Computed values

| Crystal | Symmetry | Case | Method | Result | experiment |
|---|---|---|---|---|---|
| GePdTi | P-62m | - | DFT-r2SCAN | lattice constant a 6.593 Å; lattice constant c 3.716 Å; density 8.080 g/cm³; mean distance to the nearest neighbour 2.562 Å | a = 6.603, c = 3.7 Å (X-ray diffraction) |
| monoclinic tungsten diphosphide | - | - | DFT-r2SCAN | elastic Debye temperature 498.1 K | WP2 (orthorhombic Cmc2_1, Cmc21): Debye temperature 564 K (single crystal, calorimetric, heat capacity) |
| TiNbNi2Zn2 | P-3m1 | +2% uniaxial strain along [1-100], other dimensions held | DFT-r2SCAN | density of states within about 0.2 eV of the Fermi level 0.438 states/eV per atom; energy relative to the unstrained cell 4.665 meV/atom; uniaxial stress, positive in tension 5.465 GPa | - |
| BiCaIMg | R-3m | - | DFT (LDA) | formation energy -1.10 eV/atom | - |
| Al2Co2Ni | R3m | - | DFT-PBEsol | transverse speed of sound in a polycrystal 3.414 km/s; elastic Debye temperature 505.8 K | - |
| CHf3N3Nb | Amm2 | - | DFT-PBEsol | formation energy -1.54 eV/atom | - |
| Cs2AcLaSe4 | P2/m | - | DFT-PBEsol | shear modulus (Hill average) 18.01 GPa; Young's modulus (Hill average) 45.77 GPa; highest zone-centre vibration of the computed cell 149.6 cm⁻¹; Poisson's ratio (Hill average) 0.271; longitudinal speed of sound in a polycrystal 3.244 km/s; transverse speed of sound in a polycrystal 1.819 km/s | - |
| layered perovskite distrontium titanate | - | (110) in-plane biaxial strain of +1.5% | PET-OMAD-S (machine-learned potential) | energy relative to the unstrained cell 4.807 meV/atom; mean in-plane stress, positive in tension 3.720 GPa | - |